AgHg₂GaTe₄ (space group I4̄2m) (lattice fixed to that of AgCd₂GaTe₄) was studied in GW (G0W0 from r2SCAN), where its calculated VBM–CBM gap equals 0.49 eV.

Within revTPSS, CoPdB₂ (space group Amm2) (remark: doubtful: it includes the strain energy of another functional's geometry) is found to have a formation energy of -0.16 eV per atom.

CdPb₃Se₄ (space group Pm3̄m) was studied in HSE06, where its volume per atom equals 27.9 Å³ per atom.

Within PBEsol, KRbAuBr3Cl (space group Pm) is found to have a volume per atom of 33.6 Å³ per atom.

ordered Ba₁.₅Sr₀.₅Ag₂Se₃ (space group Cm) was studied in r2SCAN, where its volume per atom equals 27.9 Å³ per atom.

HfTaNb (space group I4mm) was studied in HSE06, where its lowest q = 0 optical phonon frequency ν_opt (minus sign if imaginary) equals 104.9 cm⁻¹.

YTi₂N₃ (space group I4/mmm) (lattice fixed to that of YZr₂N₃) was studied in HSE06, where its lowest q = 0 optical phonon frequency ν_opt (minus sign if imaginary) equals -76.09 cm⁻¹.

Within HSE06, Cu2MnSnOSe3 (space group Cm) (remark: doubtful) is found to have a calculated VBM–CBM gap of 0.57 eV.

Within LDA, hafnium ditelluride (space group P6₃mc) is found to have a density of states within about 0.2 eV of the Fermi energy of 0.330 states/eV per atom.

Within r2SCAN, ordered AlP₀.₇₅As₀.₂₅ (space group P4̄m2) (biaxial ε∥ = +2%, (001) plane) is found to have a unit-cell edge length a of 3.984 Å, a lattice constant c of 10.82 Å, a density of 2.667 g/cm³, an avg. NN distance rNN of 2.401 Å, a minimum distance from P to its nearest neighbors of 2.393 Å and a longest center-to-vertex distance in the P coordination polyhedron of 2.395 Å.

Within optB86b-vdW, BaPdCdGa (space group R3m) is found to have a calculated VBM–CBM gap of 0.00 eV.

Ag₂ZnSiS₂TeSe (space group Cm) was studied in rev-vdW-DF2, where its formation energy equals -0.36 eV per atom.

Within HSE06, ordered In₀.₂₅Ga₀.₅Al₀.₂₅P (space group P4̄m2) (biaxial ε∥ = +0.5%, (001) plane) is found to have a calculated VBM–CBM gap of 2.15 eV.

chromium silicon telluride (space group R3̄) (+2.4% uniaxial strain parallel to [11̄00]) was studied in LDA, where its net spin moment equals 0.60 μ_B/atom. Measurements on unstrained CrSiTe3 (R-3) find a saturation moment per atom of 0.572 μB (single crystal, 2 K, SQUID magnetometry).

Within HSE06, YPd2As2 (space group P-3m1) is found to have a lowest q = 0 optical phonon frequency ν_opt (minus sign if imaginary) of 88.12 cm⁻¹.

Within MS-B86bl, Be₂Nb (space group P6/mmm) is found to have a density of states within about 0.2 eV of the Fermi energy of 0.365 states/eV per atom and a mean magnitude of the group velocity on the Fermi surface of 4.899 10⁵ m/s.

Within PBEsol, SrZrPb₂O₇ (space group C2) (remark: without LO-TO splitting) is found to have a highest Γ-point phonon frequency of 681 cm⁻¹.

211 MAX phase Nb₂AlC was studied in r2SCAN, where its volume per atom equals 14.5 Å³ per atom.

LaZnAsN (space group R3m) was studied in PBEsol, where its directionally averaged resistivity–mean free path product equals 15.72 10⁻¹⁶ Ω m², its ρλ figure of merit for basal-plane transport equals 14.93 10⁻¹⁶ Ω m², its bulk resistivity × MFP, c direction equals 17.59 10⁻¹⁶ Ω m², its Poisson's ratio (Voigt–Reuss–Hill average) equals 0.370, its isotropic aggregate VP equals 4.248 km/s and its polycrystalline shear wave velocity equals 1.932 km/s.

WIr₃ (space group Pm3̄m) was studied in PET-OMAD-S (machine-learned potential), where its isotropic aggregate VP equals 5.328 km/s, its polycrystalline shear wave velocity equals 3.098 km/s and its elastic-constant Debye temperature TD equals 421.3 K.

Within PBEsol, Zr₃GeO₈ (space group C2/m) is found to have a formation energy of -2.97 eV per atom.

Within r2SCAN, BaB₂HfO₆ (space group R3̄) is found to have an electron effective mass m* of 1.19 mₑ.

MgZn2N2 (space group P-3m1) (-1% biaxial strain in the (0001) plane) was studied in PBEsol, where its ΔE vs. the undeformed cell equals 2.382 meV atom⁻¹ and its mean biaxial stress (tension positive) equals -2.975 GPa.

Within SevenNet-l3i5 (machine-learned potential), ZrTaGa (space group P4/nmm) is found to have a volume per atom of 19.2 Å³ per atom.

1T-silicon ditelluride (+1% uniaxial strain parallel to [112̄0]) was studied in optB88-vdW, where its volume per atom equals 29.4 Å³ per atom.

Al₄N₃P (space group Cm) was studied in PBEsol, where its formation energy equals -1.04 eV per atom.

CuHg₂AlSe₄ (space group I4̄2m) was studied in r2SCAN, where its volume per atom equals 25.3 Å³ per atom.

Mo₃Nb (space group Cmcm) was studied in PET-OMAD-S (machine-learned potential), where its volume per atom equals 15.8 Å³ per atom.

Within PBEsol+U, VInF3 (space group Pm-3m) is found to have a largest single-site spin moment (m_max) of 2.734 μ_B.

Within PBEsol, MnAu4 (space group I4/m) is found to have a volume per atom of 16.4 Å³ per atom.

Within LDA, bismuth telluride (space group C2/m) is found to have a volume per atom of 32.9 Å³ per atom. In experiments on Bi2Te3 (R-3m), the volume is 33.95 Å³/atom (diffraction).

Within PET-OMat-S (machine-learned potential), Al5As2Bi3 (space group R3m) is found to have a single-crystal elastic constant C44 of 24.84 GPa, a Poisson's ratio (Voigt–Reuss–Hill average) of 0.261, an isotropic aggregate VP of 3.987 km/s, a polycrystalline shear wave velocity of 2.267 km/s and an elastic-constant Debye temperature TD of 243.3 K.